Benchmark for Ti5AlSn2 (I4/mcm)

Lattice constant a. Experiment gives 10.549 Å and 10.558 Å (powder, X-ray Rietveld refinement). Calculations give 10.54 Å with r2SCAN.

Lattice constant c. In the lab it is 5.262 Å (tetragonal W5Si3-type, 300 K, powder XRD) and 5.242 Å. Calculations give 5.18 Å with r2SCAN.